Calculated properties

crystal	symmetry	case	method	remark	volume [Å³ per atom]	observed
In2GaAlN4	P3m1	P3m1-type order, 20% pairs of dissimilar atoms	GFN1-xTB (tight binding)	-	14.9	-
ordered AlP0.5As0.5	R3m	uniaxial strain ε = -1.5% along [1-100]	GGA-PBEsol	-	21.5	-
AgCuS2	P2_1/c	(001)-plane biaxial strain: +1.2%	GGA-PBE	-	20.1	-
Ti4AlGeC2	P-6m2	(0001)-plane biaxial strain: -1.2%	PET-OMat-S (machine-learned potential)	-	13.5	-
Cu3Zn2Al5	Cm	uniaxial strain ε = -2.4% along [001]	GGA-PBEsol	-	14.4	-
lithium metaarsenite	P4mm	-	MACE-MPA-0+D3(BJ) (machine-learned potential)	doubtful: it relaxed to a cell whose proportions differ from the given one's by over 8%	13.3	-
Ga2InN3	P-3m1	-	GGA-PBE	-	10.9	-
GaB3N4	Imm2	at 3 GPa	r2SCAN+rVV10	-	9.7	-
HfGeTi2S8	Pmm2	-	r2SCAN+rVV10	-	21.3	-
wurtzite BeO	P63mc	-0.5% biaxial strain in the (0001) plane	r²SCAN	-	6.9	unstrained BeO (P63mc): volume = 6.90 Å³/atom (diffraction)
wurtzite aluminium antimonide	-	(0001)-plane biaxial strain: +1.2%	GGA-PBE	-	30.8	unstrained AlSb (F-43m): volume = 28.86 Å³/atom (diffraction)
Ca3ZrSn2O9	Cmmm	-	rigid-ion Morse (force field)	-	13.3	-
Ba2ZrTiSe6	Pmm2	-	GGA-PBE	-	28.1	-
ZrSi2N4	Cc	-	MACE-MPA-0 (machine-learned potential)	-	11.0	-
Zr2CN	R-3m	(0001)-plane biaxial strain: -1%	RPBE	-	12.7	-
Sr3Ru2SnO9	P4/mmm	+2% biaxial strain in the (110) plane	GGA-PBE	-	13.3	-
Ga3NO3	P63/m	+0.5% biaxial strain in the (0001) plane	GFN1-xTB (tight binding)	-	14.1	-
SrPbHfTiO6	Pm	at p = 6 GPa	PET-OMat-S (machine-learned potential)	-	13.0	-
ordered W0.5Mo0.5O3	Pmma	-	r²SCAN	-	13.6	-
GdIn	Pm-3m	-	GGA-PBEsol	-	26.2	volume = 28.09 Å³/atom (diffraction)
Hg3SSeTe	P3m1	-	GGA-PBEsol	-	29.6	-
silicon dioxide	P6_222	uniaxial strain ε = -4.5% along [1-100]	PET-OMAD-S (machine-learned potential)	-	13.6	unstrained SiO2 (P6222): volume = 13.23 Å³/atom (diffraction)
3R-tungsten disulphide	-	uniaxial strain ε = +1% along [0001]	LDA	-	17.3	unstrained WS2 (R3m): volume = 17.74 Å³/atom (diffraction)
Si2GeN4	P2_1/m	-	GGA-PBEsol	-	11.1	-
manganese nickel nitride	Pm-3m	-	LDA	-	9.5	-
delta-MgB2H8	-	(100)-plane biaxial strain: +1%	r²SCAN	-	8.5	-
wurtzite gallium(III) nitride	P6_3mc	(0001)-plane biaxial strain: +1%	r²SCAN	-	11.5	unstrained GaN (P63mc): volume = 11.52 Å³/atom (diffraction)
AuBiO2	P3m1	-	GGA-PBE	-	18.8	-
TaReTe4	P-6m2	at p = 4 GPa	rev-vdW-DF2	-	24.0	-
ordered ZrSe0.5Te1.5	P-3m1	-	PBE+D3(BJ)	-	28.0	-
Sc2GaAlO6	R3	-	GGA-PBEsol	-	10.3	-
MnBiO4	Cmcm	-	LDA	-	11.2	-